DFT results

With r2SCAN meta-GGA, we obtain for MoCu2Ni (space group P4/mmm) (fixed MoRu2Ni cell) (remark: without LO-TO splitting) a top optical phonon of 234 cm-1.
With r2SCAN+rVV10, we obtain for Cs2ThBr5I (space group I4mm) (remark: doubtful: it includes the strain energy of another functional's geometry) an energy of formation of -2.21 eV/atom.
With r2SCAN meta-GGA, we obtain for ZnAl4Sb4S (space group R3m) ([0001], [1-100] shear strain component = +3.38%) a lowest optical phonon at the zone centre (negative if imaginary) of 37.11 cm⁻¹.
With PET-OMat-S+D3(BJ) (machine-learned potential), we obtain for Cd3Be2SeTe4 (space group I-4m2) (remark: without LO-TO splitting) a top optical phonon of 466 cm-1.
Calculations on RhSbSe (space group P2_13) with PET-MAD-S 1.6 (machine-learned potential) yield a volume of 20.1 Å³/atom.
Calculations on KAlSi (space group P6_3/mmc) with PBEsol+SOC yield a mean electron mass of 0.34 m_e.
Calculations on ZrTiTa2Mo6 (space group Amm2) with r2SCAN meta-GGA yield a lattice constant a of 3.201 Å, a lattice constant b of 4.637 Å, a lattice constant c of 22.43 Å, a density of 10.74 g/cm³, a mean distance to the nearest neighbour of 2.717 Å and a shortest distance from Mo to its first shell of neighbours of 2.650 Å.
With r2SCAN+D3(BJ)-ATM, we obtain for Ca3Nb2O8 (space group C2/m) a hole mass (harmonic mean over directions) of 1.744 m_e.
Calculations on Mo6PtGa (space group Pm-3) with GGA-PBEsol (remark: doubtful) yield a density of states within about 0.2 eV of the Fermi level of 0.689 states/eV per atom.
Calculations on Hf2NbAu (space group P4/mmm) with DFT-LDA yield a density of states within about 0.4 eV of the Fermi level of 1.002 states/eV per atom.
With r2SCAN meta-GGA, we obtain for In4Ga2Sb3As3 (space group P3m1) (remark: metallic, and in good metals electrons carry most of the heat; the lattice part leaves out scattering by electrons, so may be too high) a lowest optical phonon at the zone centre (negative if imaginary) of 26.03 cm⁻¹, a mean lattice thermal conductivity at 300 K of 9.957 W/(m K), a lattice thermal conductivity across the c axis at 300 K of 10.59 W/(m K) and a mean lattice thermal conductivity at 300 K with a single isotope of each element of 10.02 W/(m K).
Calculations on Cs2MgZnAg2Se4 (space group C222) with N12 yield an energy of formation of -0.74 eV/atom.
With rSCAN, we obtain for VCoGe (space group P6_3/mmc) (-1.6% isotropic strain within the (0001) plane) (remark: doubtful: the average over energy may be far from the value at the Fermi level itself, and can even change the other way) a density of states within about 0.2 eV of the Fermi level of 0.966 states/eV per atom.
With PET-OMAD-S (machine-learned potential), we obtain for Ta3AlC2 (space group P63/mmc) (+1.5% uniaxial strain along [1-100]) a volume of 13.2 Å³/atom. In experiments on unstrained Ta3AlC2 (P63/mmc), the volume is 13.32 Å³/atom (293 K, diffraction).
With r2SCANh, we obtain for GaAl2B2N5 (space group R3m) a theoretical smallest direct gap of 4.885 eV.
Calculations on CuZn3Te4 (space group P-43m) (+2% biaxial strain in (110), no Poisson relaxation) with GGA-PBEsol yield a lowest optical phonon at the zone centre (negative if imaginary) of 57.75 cm⁻¹.
With PBEsol+DMFT, we obtain for TiRuO3 (space group R-3) a largest lasting moment of a d shell in the paramagnet of 0.013 μB and a largest instantaneous moment of a d shell of 1.141 μB.
With GGA-PBEsol, we obtain for RhNi3 (space group I4/mmm) a density of states within about 0.2 eV of the Fermi level of 1.430 states/eV per atom, a mean Fermi velocity of 2.398 10⁵ m/s, a spin polarisation near the Fermi level of -36.36 %, a shear modulus (Hill average) of 110.5 GPa, a Young's modulus (Hill average) of 287.0 GPa and an elastic constant C11 of 325.6 GPa.
Calculations on ZrGaAl2 (space group I4/mmm) (under 5 GPa) with DFT-LDA (remark: without LO-TO splitting) yield a top optical phonon of 322 cm-1.
Calculations on Ag2WS4 (silver tetrathiotungstate) (space group I-42m) (uniaxial [100] strain of +1%) with r2SCAN+rVV10 yield a volume of 24.0 Å³/atom.
With PET-OMat-S (machine-learned potential), we obtain for NaLiAu2Pb2Te4 (space group P2) (-1% uniaxial strain along [100]) a volume of 31.6 Å³/atom.
With r2SCAN meta-GGA, we obtain for HfTa3Ga2N2 (space group P3m1) a density of 13.17 g/cm³, a mean distance to the nearest neighbour of 2.349 Å, a lattice constant a of 3.011 Å, a lattice constant c of 14.28 Å and a mean distance from the Ta site to its 3 nearest neighbours of 2.198 Å.
With PBEsol+DMFT, we obtain for RuIr (space group P-6m2) a largest lasting moment of a d shell in the paramagnet of 0.109 μB, a largest instantaneous moment of a d shell of 1.591 μB and a mass enhancement of the quasiparticles of 1.114.
With HSE06+D3(BJ), we obtain for TlClBr2 (space group P1) a theoretical band gap of 2.65 eV.